DFT results

Mn2VSbSe5, sheet by DFT (PBE) (remark: doubtful) => E_vac − EF 5.14 eV
MoSSe (P63mc, #186), +0.75% biaxial strain in the (0001) plane by DFT-LDA => calculated E_gap 0.61 eV [experiment: MoSSe (P3m1): band gap 1.96 eV (film, 1 layer, 13 K, scanning tunnelling spectroscopy)]
TaNb3As2N2 (Pmm2) by DFT (PBE) => cell volume per atom 14.4 Å3/atom
WMo3S7Te (P3m1, #156), +2% biaxial strain in the (0001) plane, other dimensions held by MACE-MPA-0+D3(BJ) (machine-learned potential) => strain energy Es 13.40 meV atom⁻¹, average of the two in-plane principal stresses (tension taken as positive) 5.490 GPa
Zn2SSe (Cm, #8) by DFT-LDA => electron effective mass 0.13 m₀
ilmenite silver metaantimonate (R-3, #148) by r²SCAN+rVV10 (remark: doubtful) => hole effective mass (harmonic mean over directions) 1.931 m₀
titanium hafnium silicide (TiHfSi2) (Pmmm, #47) by DFT-LDA => electronic density of states near the Fermi level (within about 0.2 eV) 0.484 states/eV per atom, average Fermi velocity 4.788 10⁵ m/s
chromium(III) nitride (I4/mmm, #139) by DFT (PBEsol) => cell volume per atom 8.4 Å3/atom [experiment: CrN (Fm-3m): volume 8.92 Å³/atom (diffraction)]